Lattice constant a: calculated and measured

### Sn2SO5 (P-421c)
| source | value | notes |
|---|---|---|
| expt. | 10.93 Å | tetragonal, X-ray diffraction |
| HSE06 | 11.18 Å | calculated |

### 4Hc-TaSe2
| source | value | notes |
|---|---|---|
| expt. | 3.434 Å | 4Hc |
| expt. | 3.436 Å | 4H(c) |
| r²SCAN+rVV10 | 3.451 Å | calculated |
| r²SCAN+D3(BJ) | 3.45 Å | calculated |
| rVV10 | 3.497 Å | calculated |
| rev-vdW-DF2 | 3.449 Å | calculated |
| PBE+D3(BJ) | 3.426 Å | calculated |

### antiperovskite Co3SnC (Pm-3m)
| source | value | notes |
|---|---|---|
| expt. | 3.812 Å | 298 K, powder X-ray diffraction |
| r2SCAN | 3.825 Å | calculated |
| PBEsol | 3.791 Å | calculated |
| PBE | 3.841 Å | calculated |

### AgLuO2 (R-3m)
| source | value | notes |
|---|---|---|
| expt. | 3.409 Å | powder XRD |
| PBE | 3.41 Å | calculated |

### Ca2Pd3Ga (R-3m)
| source | value | notes |
|---|---|---|
| expt. | 5.633 Å | Y2Rh3Ge type, single crystal, 298 K, single-crystal X-ray diffraction |
| r2SCAN | 5.626 Å | calculated |

### Nd2CN2O2 (P-3m1)
| source | value | notes |
|---|---|---|
| expt. | 3.884 Å | powder X-ray diffraction |
| PBEsol | 3.832 Å | calculated |

### antiperovskite Rb3AuO
| source | value | notes |
|---|---|---|
| expt. | 5.501 Å | X-ray diffraction |
| r2SCAN | 5.516 Å | calculated |
| PBEsol | 5.469 Å | calculated |

### rock-salt RbI (Fm-3m)
| source | value | notes |
|---|---|---|
| expt. | 7.342 Å | fcc, 298 K |
| HSE06 | 7.449 Å | calculated |
| PBE | 7.49 Å | calculated |
| PBEsol | 7.299 Å | calculated |
| r2SCAN | 7.404 Å | calculated |
| PBE0 | 7.445 Å | calculated |

### Ba3BAsO3 (P63/mmc)
| source | value | notes |
|---|---|---|
| expt. | 5.528 Å | diffraction |
| PBE | 5.564 Å | calculated |

### Mn3SnC (Pm-3m)
| source | value | notes |
|---|---|---|
| expt. | 3.997 Å | cubic antiperovskite, 300 K, powder XRD |
| expt. | 3.989 Å | cubic antiperovskite, powder, 300 K, x-ray diffraction |
| r2SCAN | 4.146 Å | calculated |
| PBE | 3.889 Å | calculated |
| PBEsol | 3.842 Å | calculated |

### Ce2Ni5C3 (P4/mbm)
| source | value | notes |
|---|---|---|
| expt. | 8.307 Å | tetragonal |
| PBEsol | 8.195 Å | calculated |

### Ag2S (Fm-3m)
| source | value | notes |
|---|---|---|
| expt. | 6.269 Å | high argentite, cubic |
| PBEsol | 6.089 Å | calculated |
| LDA | 6.019 Å | calculated |
| PBE | 6.24 Å | calculated |

### 3R-ZrCl2
| source | value | notes |
|---|---|---|
| expt. | 3.382 Å | diffraction |
| expt. | 3.38 Å | 3-layer polytype |
| PBE0 | 3.386 Å | calculated |
| PBE | 3.413 Å | calculated |
| r2SCAN | 3.405 Å | calculated |
| PBEsol | 3.362 Å | calculated |
| HSE06 | 3.387 Å | calculated |

### EuAg5 (P6/mmm)
| source | value | notes |
|---|---|---|
| expt. | 5.62 Å | CaCu5 type, powder |
| PBEsol | 5.535 Å | calculated |
| PBE | 5.671 Å | calculated |

### Heusler Co2TiSi
| source | value | notes |
|---|---|---|
| expt. | 5.743 Å | - |
| expt. | 5.729 Å | powder X-ray diffraction |
| expt. | 5.77 Å | - |
| expt. | 5.744 Å | powder XRD |
| PBE0 | 5.729 Å | calculated |
| r2SCAN | 5.714 Å | calculated |
| HSE06 | 5.731 Å | calculated |
| PBEsol | 5.681 Å | calculated |
| LDA | 5.621 Å | calculated |

### ErCo4Ge2 (P42/mnm)
| source | value | notes |
|---|---|---|
| expt. | 7.217 Å | ZrFe4Si2 type |
| PBE | 7.23 Å | calculated |